Calculated properties

vacancy-ordered double perovskite Cs₂PtI₆ / HSE06 with spin-orbit coupling / calculated Eg 1.21 eV; vs lab value: band gap = 1.3 eV (powder, experimental gap)
CuMgZn₁₀S₁₁Cl in No. 26 / HSE / calculated Eg 2.50 eV